compound, space group, system, method, remark, result, experimental value
SnLi6GeSb6Te14, No. 146, -, r2SCAN meta-GGA, -, incompressibility 26 GPa, -
FeTbO3, No. 161, -, r²SCAN+U, without LO-TO splitting, highest optical phonon frequency at Γ 670 cm^-1, -
TaAgCs2Te4, No. 2, -, r²SCAN+rVV10, -, modulus of rigidity (G) 8 GPa; tensile modulus 21 GPa, -
MnBi2O4, No. 44, -, r²SCAN+U, -, "largest atomic magnetic moment 3.99 μB; saturation magnetisation μ_0M_s 0.00 T; lowest energy among non-FM spin configurations, referenced to FM -6 meV per magnetic atom", -
Zr4Nb4Ni, I4/mmm, -, r2SCAN meta-GGA, -, mean atomic volume 19 Å³/atom, -
MgSc5Ti13N20, P1, "wavelength: 633, thickness: 10", r2SCAN meta-GGA, -, ⟨σ_abs⟩/V over the 400–700 nm band for a small sphere in H₂O 16.1 μm² per μm³; ⟨σ_abs⟩/V over the 700–1350 nm band for a small sphere in H₂O 17.8 μm² per μm³; ⟨ε2^inter⟩ (λ = 800–2500 nm) 24.2, -
BiY2Ca7LiS4F16, No. 107, -, HSE06 hybrid DFT, -, calculated direct gap Eg^dir 1.11 eV, -
Pd3Cu2O8, No. 12, -, r²SCAN+U, -, mean atomic volume 11 Å³/atom, -
Hf5N2, No. 15, -, r2SCAN meta-GGA, -, density 13.26 g/cc; formation energy ΔEcp relative to the most competing phases 24 meV atom⁻¹; E_coh 7.07 eV atom⁻¹; density of states at the Fermi energy 0.56 per eV per atom, -
Mg2NbB6, P6/mmm, spin-orbit: if heavy, r2SCAN meta-GGA, -, "r2SCAN logarithmically averaged phonon energy ħω_log, with the spin-orbit coupling correction if any 34.4 meV; clean-limit London penetration depth (r2SCAN, with any spin-orbit correction) 55 nm; clean-limit coherence length (r2SCAN, with any SOC correction) 1238 nm; relative spread of the superconducting gap over the Fermi surface (r2SCAN, with any SOC correction) 189 %; product λ⟨ω²⟩ of EPC constant and mean square phonon frequency in r2SCAN, with any SOC correction 1146 meV²", -
Ti4La4CaO15, No. 165, -, GGA-PBEsol, -, E_f -3.4 eV atom⁻¹, -
Zn2MgSb3, No. 14, -, HSE06 hybrid DFT, -, calculated direct gap Eg^dir 0.91 eV, -
famatinite AlGa3As4, -, -, HSEsol, -, total magnetic moment per atom 0.0 μ_B/atom, -
AlCrV2O8, C2/m, -, r²SCAN+U, without LO-TO splitting, highest optical phonon frequency at Γ 976 cm^-1, -
HfCaN2, No. 166, -, r²SCAN+rVV10, -, density 7.94 g/cc; formation energy ΔEcp relative to the most competing phases -187 meV atom⁻¹; E_coh 6.51 eV atom⁻¹, -
BO, No. 71, -, r2SCAN meta-GGA, -, density 1.85 g/cc; formation energy ΔEcp relative to the most competing phases 240 meV atom⁻¹; E_coh 6.39 eV atom⁻¹, -
W2NbC3, No. 187, -, GGA-PBEsol, -, modulus of rigidity (G) 211 GPa; tensile modulus 533 GPa, -
Al3CuSe, No. 166, -, r2SCAN meta-GGA, -, density 3.81 g/cc; E_coh 3.79 eV atom⁻¹; density of states at the Fermi energy 0.194 per eV per atom, -
Sn2Al7GeSiSb7, No. 156, temperature: 300, Boltzmann equation in r²SCAN+rVV10, -, "average lattice thermal conductivity at room temperature (r2SCAN+rVV10) 35.9 W/m·K; minimum principal component of κph(300 K) from the BTE at the r²SCAN level 27.27 W/m·K; ratio of κL in the most conductive direction to that in the least conductive at room temperature (Boltzmann transport, r²SCAN) 1.48; average phonon linewidth-to-frequency ratio at room temperature from the Boltzmann transport equation with r2SCAN 0.24 %", -
ScS, No. 194, -, r2SCAN meta-GGA, -, modulus of rigidity (G) 59 GPa; tensile modulus 149 GPa, -
LiN3, No. 12, -, r²SCANh, without LO-TO splitting, highest optical phonon frequency at Γ 2243 cm^-1, highest zone-centre phonon 2092 cm⁻¹ (infrared-active asymmetric azide stretch)
(010) Cd3SiAs3 surface, No. 13, -, r²SCAN+rVV10, -, E_vac − EF 4.4 eV, -
InY2B2, No. 187, -, r2SCAN meta-GGA, -, modulus of rigidity (G) 47 GPa; tensile modulus 121 GPa, -
YCuO3, Pnma, -, r²SCAN+U with independent particles and r²SCAN+U's gap, -, polarization anisotropy of the absorption onset 0.18 eV; ion-clamped dielectric constant within the independent-particle approximation (IPA) 9.27; linear absorption coefficient at a wavelength of 589 nm 26.16 per μm; photovoltaic efficiency limit for an absorber thickness of 30 nm 8.4 %, -